Relaxed structures from a DFT study of interstitial Li in Sb2Se3 (Pnma)

They can include metastable forms and reference structures, such as a clean host or a free molecule. Learned potentials proposed many of the starting structures, and made any amorphous part.

A periodic cell (LiSb24Se36, charge +1), relaxed in HSE06:
61
Lattice="0 0 -11.609 0 -11.9659 0 -12.0115 0 0" pbc="T T T"
Sb -4.146 -8.948 -11.218
Sb -4.25 -4.951 -11.191
Sb -4.251 -0.983 -11.191
Se -10.543 -9.019 -10.935
Se -10.493 -5.022 -10.919
Se -10.496 -1.04 -10.919
Se -6.488 -8.974 -10.169
Se -6.6 -4.987 -10.135
Se -6.603 -0.995 -10.138
Sb -11.679 -11.038 -9.554
Sb -11.676 -6.987 -9.554
Sb -11.643 -3.029 -9.565
Se -3.418 -10.966 -9.409
Se -3.427 -6.962 -9.41
Se -3.457 -2.978 -9.398
Li -8.759 -8.984 -9.222
Se -9.562 -10.998 -7.966
Se -9.558 -6.982 -7.969
Se -9.53 -3.007 -7.965
Sb -5.532 -10.94 -7.814
Sb -5.539 -6.95 -7.807
Sb -5.576 -2.96 -7.826
Se -0.652 -8.976 -7.225
Se -0.626 -4.99 -7.233
Se -0.625 -0.999 -7.231
Se -4.42 -8.944 -6.442
Se -4.436 -4.947 -6.448
Se -4.437 -0.974 -6.446
Sb -10.333 -8.99 -6.126
Sb -10.311 -4.933 -6.128
Sb -10.308 -1.083 -6.134
Sb -1.742 -10.974 -5.353
Sb -1.744 -6.948 -5.355
Sb -1.773 -2.974 -5.317
Se -7.517 -11.001 -5.194
Se -7.514 -7.01 -5.196
Se -7.53 -3.023 -5.173
Se -11.399 -10.977 -4.289
Se -11.4 -6.977 -4.289
Se -11.371 -3.003 -4.328
Sb -6.39 -9.005 -3.838
Sb -6.389 -5.019 -3.826
Sb -6.391 -1.021 -3.827
Se -2.515 -8.966 -3.571
Se -2.47 -4.957 -3.543
Se -2.476 -1.005 -3.541
Se -8.51 -8.981 -2.246
Se -8.508 -4.998 -2.227
Se -8.507 -1.006 -2.224
Sb -0.385 -8.944 -2.06
Sb -0.363 -4.956 -1.917
Sb -0.361 -0.967 -1.921
Se -5.331 -10.966 -1.512
Se -5.327 -6.984 -1.508
Se -5.361 -2.99 -1.491
Se -1.507 -10.929 -0.631
Se -1.513 -6.958 -0.633
Se -1.526 -2.958 -0.596
Sb -7.692 -11.003 -0.499
Sb -7.691 -6.978 -0.501
Sb -7.695 -3.011 -0.41

A periodic cell (LiSb24Se36, charge -1), relaxed in HSE06 with forces of up to 0.10 eV/Å left:
61
Lattice="0 0 -11.609 0 -11.9659 0 -12.0115 0 0" pbc="T T T"
Sb -4.368 -8.911 -11.196
Sb -4.364 -5.032 -11.197
Se -10.371 -0.982 -11.178
Se -10.332 -8.891 -11.051
Se -10.344 -5.139 -11.135
Sb -4.23 -0.991 -11.08
Sb -0.246 -2.47 -10.195
Sb -0.275 -11.502 -10.141
Se -6.681 -8.998 -10.076
Se -6.678 -4.979 -10.075
Se -6.623 -1.008 -10.104
Sb -11.511 -6.992 -9.813
Se -3.491 -10.974 -9.361
Se -3.489 -6.975 -9.398
Se -3.48 -2.992 -9.367
Se -9.541 -11.029 -8.081
Se -9.46 -6.968 -8.057
Se -9.557 -2.974 -8.105
Sb -5.576 -6.953 -7.768
Sb -5.614 -10.933 -7.732
Sb -5.604 -2.976 -7.738
Se -0.571 -8.949 -7.244
Se -0.591 -4.984 -7.214
Se -0.567 -1.017 -7.126
Sb -10.155 -9.102 -6.38
Se -4.414 -8.939 -6.436
Se -4.412 -4.963 -6.436
Sb -10.147 -4.915 -6.401
Sb -10.049 -1.027 -6.391
Se -4.438 -0.969 -6.411
Sb -1.639 -11.003 -5.497
Sb -1.597 -6.976 -5.476
Sb -1.654 -2.961 -5.476
Se -7.445 -10.997 -5.119
Se -7.49 -7.017 -5.145
Se -7.441 -3.043 -5.126
Se -11.367 -10.933 -4.286
Se -11.372 -6.97 -4.19
Se -11.396 -3.011 -4.232
Sb -6.334 -1.04 -3.756
Sb -6.378 -8.983 -3.724
Sb -6.371 -5.053 -3.727
Se -2.474 -0.969 -3.651
Se -2.451 -9.012 -3.558
Se -2.468 -4.957 -3.556
Li -3.251 -7.002 -2.372
Sb -0.248 -0.984 -2.342
Se -8.551 -9.001 -2.23
Se -8.535 -5.005 -2.23
Sb -0.251 -5.034 -2.16
Se -8.48 -1.014 -2.227
Sb -0.264 -8.909 -2.105
Se -5.377 -10.96 -1.472
Se -5.383 -3.018 -1.471
Se -5.469 -6.985 -1.39
Se -1.555 -11.014 -0.791
Se -1.555 -2.89 -0.83
Se -1.445 -6.975 -0.648
Sb -7.715 -10.996 -0.401
Sb -7.721 -3.044 -0.393
Sb -8.228 -7.032 -0.297

A periodic cell (LiSb24Se36, charge +1), relaxed in DD-RSH-CAM:
61
Lattice="0 0 -11.609 0 -11.9659 0 -12.0115 0 0" pbc="T T T"
Sb -4.138 -8.95 -11.222
Sb -4.244 -4.952 -11.194
Sb -4.244 -0.984 -11.194
Se -10.539 -9.021 -10.944
Se -10.488 -5.025 -10.928
Se -10.493 -1.039 -10.927
Se -6.487 -8.975 -10.161
Se -6.599 -4.987 -10.124
Se -6.602 -0.994 -10.128
Sb -11.689 -11.037 -9.563
Sb -11.686 -6.989 -9.564
Sb -11.652 -3.03 -9.577
Se -3.415 -10.966 -9.401
Se -3.423 -6.963 -9.403
Se -3.454 -2.978 -9.39
Li -8.76 -8.985 -9.223
Se -9.564 -10.998 -7.971
Se -9.56 -6.982 -7.975
Se -9.534 -3.007 -7.97
Sb -5.539 -10.94 -7.805
Sb -5.547 -6.949 -7.799
Sb -5.585 -2.96 -7.819
Se -0.651 -8.976 -7.236
Se -0.625 -4.989 -7.244
Se -0.625 -1 -7.243
Se -4.418 -8.942 -6.432
Se -4.434 -4.945 -6.438
Se -4.435 -0.974 -6.436
Sb -10.327 -8.99 -6.123
Sb -10.305 -4.935 -6.124
Sb -10.303 -1.081 -6.13
Sb -1.748 -10.975 -5.357
Sb -1.75 -6.948 -5.359
Sb -1.777 -2.974 -5.322
Se -7.519 -11.002 -5.204
Se -7.517 -7.01 -5.206
Se -7.532 -3.024 -5.184
Se -11.4 -10.977 -4.276
Se -11.401 -6.977 -4.277
Se -11.371 -3.003 -4.316
Sb -6.383 -9.005 -3.847
Sb -6.381 -5.018 -3.835
Sb -6.383 -1.022 -3.835
Se -2.511 -8.967 -3.565
Se -2.468 -4.957 -3.536
Se -2.473 -1.005 -3.534
Se -8.514 -8.98 -2.254
Se -8.511 -4.997 -2.235
Se -8.51 -1.006 -2.232
Sb -0.375 -8.942 -2.052
Sb -0.352 -4.955 -1.906
Sb -0.351 -0.966 -1.909
Se -5.332 -10.967 -1.522
Se -5.328 -6.984 -1.519
Se -5.362 -2.99 -1.5
Se -1.509 -10.926 -0.622
Se -1.515 -6.957 -0.625
Se -1.529 -2.956 -0.588
Sb -7.699 -11.001 -0.495
Sb -7.698 -6.978 -0.496
Sb -7.702 -3.011 -0.408

A periodic cell (LiSb24Se36, charge -1), relaxed in DD-RSH-CAM:
61
Lattice="0 0 -11.609 0 -11.9659 0 -12.0115 0 0" pbc="T T T"
Sb -4.358 -8.925 -11.176
Sb -4.354 -5.017 -11.176
Se -10.338 -0.987 -11.202
Se -10.359 -8.913 -11.052
Se -10.363 -5.142 -11.141
Sb -4.225 -0.988 -11.1
Sb -0.17 -2.5 -10.159
Sb -0.191 -11.475 -10.098
Se -6.685 -8.993 -10.067
Se -6.685 -4.985 -10.069
Se -6.618 -1.009 -10.106
Sb -11.536 -7 -9.8
Se -3.483 -10.967 -9.362
Se -3.485 -6.977 -9.389
Se -3.477 -2.998 -9.373
Se -9.551 -11.04 -8.102
Se -9.467 -6.973 -8.072
Se -9.572 -2.968 -8.115
Sb -5.59 -6.951 -7.762
Sb -5.63 -10.931 -7.734
Sb -5.624 -2.975 -7.741
Se -0.594 -8.96 -7.261
Se -0.617 -4.977 -7.23
Se -0.588 -1.015 -7.122
Sb -10.177 -9.101 -6.387
Se -4.423 -8.939 -6.425
Se -4.423 -4.956 -6.426
Sb -10.179 -4.924 -6.396
Sb -10.066 -1.028 -6.385
Se -4.435 -0.968 -6.416
Sb -1.65 -10.997 -5.485
Sb -1.613 -6.978 -5.469
Sb -1.669 -2.962 -5.47
Se -7.499 -7.019 -5.158
Se -7.457 -11.001 -5.138
Se -7.454 -3.045 -5.145
Se -11.362 -10.931 -4.291
Se -11.353 -6.971 -4.239
Se -11.392 -3.017 -4.248
Sb -6.325 -1.041 -3.781
Sb -6.376 -8.979 -3.728
Sb -6.368 -5.06 -3.73
Se -2.44 -9.002 -3.553
Se -2.458 -4.965 -3.557
Se -2.48 -0.969 -3.635
Li -3.254 -6.991 -2.362
Sb -0.251 -0.977 -2.303
Se -8.564 -9.007 -2.232
Se -8.544 -4.996 -2.23
Se -8.478 -1.012 -2.236
Sb -0.24 -8.908 -2.081
Sb -0.231 -5.025 -2.141
Se -5.365 -10.964 -1.483
Se -5.371 -3.011 -1.478
Se -5.49 -6.989 -1.415
Se -1.529 -11.004 -0.763
Se -1.531 -2.898 -0.804
Se -1.452 -6.969 -0.645
Sb -7.712 -10.996 -0.408
Sb -7.718 -3.032 -0.398
Sb -8.194 -7.025 -0.317
